DFT results

B19 MoPt
functional: PBEsol
remark: without LO-TO splitting
highest-frequency Γ mode without LO–TO splitting: 228 cm⁻¹

CuKTe in P4/nmm, no. 129
functional: PBEsol
remark: without LO-TO splitting
highest-frequency Γ mode without LO–TO splitting: 150 cm⁻¹

CsNaS in P4/nmm, no. 129, at a pressure of 1 GPa
functional: PBEsol
remark: without LO-TO splitting
highest-frequency Γ mode without LO–TO splitting: 225 cm⁻¹

antiperovskite Sc3AlC in Pm-3m
functional: PET-OMAD-S (machine-learned potential)
remark: without LO-TO splitting
highest-frequency Γ mode without LO–TO splitting: 450 cm⁻¹

pyrite iron disulfide
functional: PBEsol
remark: without LO-TO splitting
highest-frequency Γ mode without LO–TO splitting: 441 cm⁻¹
experiment: highest zone-centre phonon = 430 cm⁻¹ (pyrite, cubic, single crystal, 300 K, micro-Raman)

NaCl-type lanthanum monosulfide, -2.4% (001) biaxial strain, out-of-plane dimension fixed
functional: r2SCAN
remark: without LO-TO splitting
highest-frequency Γ mode without LO–TO splitting: 292 cm⁻¹

TaTiGe2Si2 in F222
functional: PET-MAD-S 1.6 (machine-learned potential)
remark: without LO-TO splitting
highest-frequency Γ mode without LO–TO splitting: 373 cm⁻¹

AgLi in I4_1/amd, no. 141
functional: LDA
remark: without LO-TO splitting
highest-frequency Γ mode without LO–TO splitting: 385 cm⁻¹

calcium bromide (CaBr2) in Fm-3m, no. 225
functional: PBEsol
remark: without LO-TO splitting
highest-frequency Γ mode without LO–TO splitting: 128 cm⁻¹

O3PbSr2 in Immm, no. 71
functional: MACE-MPA-0 (machine-learned potential)
remark: without LO-TO splitting
highest-frequency Γ mode without LO–TO splitting: 502 cm⁻¹

zinc germanium nitride (ZnGeN2) in R-3m, no. 166
functional: PBE+D3(BJ)
remark: without LO-TO splitting
highest-frequency Γ mode without LO–TO splitting: 619 cm⁻¹
experiment: ZnGeN2 (Pna21): highest zone-centre phonon = 785.9 cm⁻¹ (single crystal, polarized micro-Raman)

AlB2-type hafnium diboride
functional: PET-MAD-S 1.6 (machine-learned potential)
remark: without LO-TO splitting
highest-frequency Γ mode without LO–TO splitting: 753 cm⁻¹

Cu3Ni in P-6m2
functional: PET-OMAD-S (machine-learned potential)
remark: without LO-TO splitting
highest-frequency Γ mode without LO–TO splitting: 278 cm⁻¹

MgZn2Te3 in P3m1
functional: PBEsol
remark: without LO-TO splitting
highest-frequency Γ mode without LO–TO splitting: 277 cm⁻¹

N2VW in P-6m2, no. 187
functional: PET-OMAD-S (machine-learned potential)
remark: without LO-TO splitting
highest-frequency Γ mode without LO–TO splitting: 595 cm⁻¹

CaGaO in P4/nmm
functional: SevenNet-l3i5 (machine-learned potential)
remark: without LO-TO splitting
highest-frequency Γ mode without LO–TO splitting: 447 cm⁻¹

AlCuTi in P3m1, no. 156
functional: PBEsol
remark: without LO-TO splitting
highest-frequency Γ mode without LO–TO splitting: 295 cm⁻¹

antifluorite sodium oxide
functional: LDA
remark: without LO-TO splitting
highest-frequency Γ mode without LO–TO splitting: 304 cm⁻¹

zinc-blende beryllium telluride, at a pressure of 1.5 GPa
functional: PBEsol
remark: without LO-TO splitting
highest-frequency Γ mode without LO–TO splitting: 487 cm⁻¹
experiment: BeTe (F-43m): highest zone-centre phonon = 461 cm⁻¹ (film, Raman scattering)

CuTi in Pmma, no. 51
functional: SevenNet-0 (machine-learned potential)
remark: doubtful: it relaxed to a cell whose proportions differ from the given one's by over 8%; without LO-TO splitting
highest-frequency Γ mode without LO–TO splitting: 234 cm⁻¹

zinc-blende indium phosphide in F-43m, no. 216
functional: PBEsol
remark: without LO-TO splitting
highest-frequency Γ mode without LO–TO splitting: 296 cm⁻¹
experiment: highest zone-centre phonon = 306.9 cm⁻¹ (zinc blende (B3), confocal micro-Raman)

In2PSb in P3m1
functional: PBEsol
remark: without LO-TO splitting
highest-frequency Γ mode without LO–TO splitting: 292 cm⁻¹

Cu3SbTe4 in P-43m, no. 215
functional: LDA
remark: without LO-TO splitting
highest-frequency Γ mode without LO–TO splitting: 172 cm⁻¹

AlInN3Sc in P3m1, no. 156
functional: SevenNet-0 (machine-learned potential)
remark: without LO-TO splitting
highest-frequency Γ mode without LO–TO splitting: 606 cm⁻¹

calcite calcium carbonate in R-3c, no. 167, (0001) in-plane biaxial strain of +1.6%
functional: PBEsol
remark: without LO-TO splitting
highest-frequency Γ mode without LO–TO splitting: 1423 cm⁻¹
experiment: CaCO3 (calcite, R-3c): highest zone-centre phonon = 1440 cm⁻¹ (powder, film, micro-Raman)

Al2AuCu in P3m1, no. 156
functional: r2SCAN
remark: without LO-TO splitting
highest-frequency Γ mode without LO–TO splitting: 347 cm⁻¹

half-Heusler NiSbY
functional: PBEsol
remark: without LO-TO splitting
highest-frequency Γ mode without LO–TO splitting: 202 cm⁻¹

beryllium (Be) in P6_3/mmc, no. 194
functional: PBEsol
remark: without LO-TO splitting
highest-frequency Γ mode without LO–TO splitting: 707 cm⁻¹

potassium lanthanum sulfide (KLaS2) in R-3m, no. 166, at a pressure of 1.5 GPa
functional: PBEsol
remark: without LO-TO splitting
highest-frequency Γ mode without LO–TO splitting: 246 cm⁻¹

NiCu2Ag in P4/mmm
functional: LDA
remark: without LO-TO splitting
highest-frequency Γ mode without LO–TO splitting: 257 cm⁻¹

hcp Cd in P63/mmc, at 1 GPa
functional: PBE+D4
remark: without LO-TO splitting
highest-frequency Γ mode without LO–TO splitting: 125 cm⁻¹

hexagonal niobium diboride
functional: PET-OMAD-S (machine-learned potential)
remark: without LO-TO splitting
highest-frequency Γ mode without LO–TO splitting: 764 cm⁻¹